First-principles data

When KH2PO3Se (Cm) is calculated with PBEsol, the volume is 14.7 Å³ per atom. We ran r²SCAN+D4 on HInO2 (Pmn2_1) (-3.6% biaxial strain parallel to (001), zero out-of-plane strain) (remark: doubtful) and found that its hole mass (harmonic mean over directions) is 1.424 m_e. We ran LDA on GeS2 (P3_221) and found that its density is 3.503 g/cm³, its mean distance to the nearest neighbour is 2.228 Å, its lattice constant a is 5.711 Å, its lattice constant c is 6.884 Å and its mean distance from the S site to its 2 nearest neighbours is 2.232 Å. When GeS2 (orthorhombic, Fdd2) is measured, the density is 2.942 g/cm³ (287 K). When Ni2OTe (P3m1) (at the lattice parameters of Mn2OTe) is calculated with PBEsol, the density of states within about 0.2 eV of the Fermi level is 1.180 states/eV per atom, the mean Fermi velocity is 1.720 10⁵ m/s, the spin polarisation near the Fermi level is 3.62 % and the largest spin moment on one atom is 1.061 μB. We ran HSE06 on rock-salt LiCl and found that its computed band gap is 7.54 eV. As measured, it has a band gap of 9.4 eV. When BAl2N3 (P6_3mc) is calculated with PBEsol, the hole mass (harmonic mean over directions) is 0.777 m_e. When TaNiH (Amm2) is calculated with LDA (remark: doubtful: it includes the strain energy of another functional's geometry), the formation energy is -0.16 eV per atom. We ran PBEsol on Ir2Co5Ni (C2/m) (-0.8% uniaxial strain parallel to [100]) and found that its lattice constant a is 8.633 Å, its lattice constant b is 5.140 Å, its lattice constant c is 4.343 Å, its density is 13.40 g/cm³, its mean distance to the nearest neighbour is 2.512 Å and its shortest distance from Ir to its first shell of neighbours is 2.511 Å. We ran PBEsol on SnGe (P6_3mc) (-1.2% uniaxial strain parallel to [0001]) (remark: without LO-TO splitting) and found that its highest zone-center phonon frequency is 234 cm⁻¹. We ran PBE on Ba2LaSbO6 (R-3) (-2% isotropic strain within the (0001) plane) (remark: without LO-TO splitting) and found that its highest zone-center phonon frequency is 695 cm⁻¹. When SiGe5N8 (I-4) (+1.5% biaxial strain in the (001) plane) is calculated with PBE0, the computed smallest direct gap is 4.279 eV. We ran rev-vdW-DF2 on GeSnO2 (P4mm) and found that its volume is 16.0 Å³ per atom.